DFT results

compound	symmetry	system	functional	remark	result	measured
CdHgSeTe	P3m1	-	PET-MAD-S 1.6 (machine-learned potential)	-	compression modulus 41 GPa	-
NaBa2Ni3O6	#69	-	PBE+U	-	maximum spin magnetic moment on a single atom 1.030 Bohr magnetons	-
ε-iron monosilicide	#198	+1% biaxial strain in the (111) plane	PBE	-	strain energy per atom 3.075 meV/atom; average in-plane stress (tensile positive) 4.556 GPa	-
NaLaSn2O6	#225	at 5 GPa	r2SCAN0	-	computed VBM–CBM gap 5.16 eV	-
Pb2SbNbO6	#38	-	PBE	doubtful	average electron effective mass 0.59 m_e	-
Zr2S3Se	-	sheet	PBE	-	EA 5.27 eV	-
MoNbCN	#6	-	r2SCAN	-	average volume per atom 10.7 Å³ per atom	-
WZ aluminium arsenide	-	-	LAK	-	average volume per atom 23.6 Å³ per atom	AlAs (F-43m): volume 22.67 Å³/atom (diffraction)